Computed values

Within PBE+D3(BJ), a S_Se center (site 3 of 4) in orthorhombic ordered W0.75Mo0.25Se2 (Pmm2) (1 in every 16 substituted) is found to have a lattice constant a of 3.272 Å, a unit-cell parameter b of 12.75 Å, a lattice constant c of 5.667 Å, a mean distance between the dopant and its 3 nearest neighbours of 2.411 Å and an atomic volume change ΔΩ/Ω_0 of -0.716 %. monoclinic AgFO3S (C2/m) was studied in PBE+D3(BJ), where its lattice constant a equals 9.367 Å, its unit-cell parameter b equals 8.006 Å, its lattice constant c equals 4.748 Å, its D_calc equals 3.902 g/cm^3, its average nearest-neighbor distance equals 1.625 Å and its β angle of the conventional unit cell equals 98.42 degrees. orthorhombic S3Sb2 (Pnma) was studied in PBE+D3(BJ), where its lattice constant a equals 11.16 Å, its unit-cell parameter b equals 3.841 Å, its lattice constant c equals 10.92 Å, its D_calc equals 4.819 g/cm^3, its average nearest-neighbor distance equals 2.544 Å and its mean separation ⟨d⟩ between antimony and its 3 closest neighbors equals 2.593 Å. Experimentally, it has a = 11.284, b = 3.822, c = 11.203 Å (diffraction, on the paper's own axes) and a density of 4.64 g/cm³ (black, 298 K). wurtzite SZn (P6_3mc) was studied in r2SCAN, where its lattice constant a equals 3.804 Å, its lattice constant c equals 6.245 Å, its D_calc equals 4.134 g/cm^3, its average nearest-neighbor distance equals 2.333 Å and its shortest interatomic distance equals 2.333 Å. Measurements on SZn (P63mc) find a = 3.822, c = 6.26 Å (wurtzite, 300 K) and a density of 4.09 g/cm³ (wurtzite 2H, X-ray density). tetragonal cadmium chromium sulfide (CdCr2S4) (I4_1/amd) was studied in PBE, where its lattice constant a equals 7.295 Å and its lattice constant c equals 10.31 Å. monoclinic Al3As3InP (Cm) was studied in PBE, where its lattice constant a equals 7.083 Å, its unit-cell parameter b equals 4.090 Å and its lattice constant c equals 26.86 Å. Within PBE, cubic lead fluoride (PbF2) (Fm-3m) is found to have a lattice constant a of 5.993 Å. In the lab, it shows a = 5.93 Å (CaF2 type (C1), phase stable above 200 C). Within PBE, monoclinic Se2Te (C2) (remark: doubtful) is found to have a lattice constant a of 7.706 Å.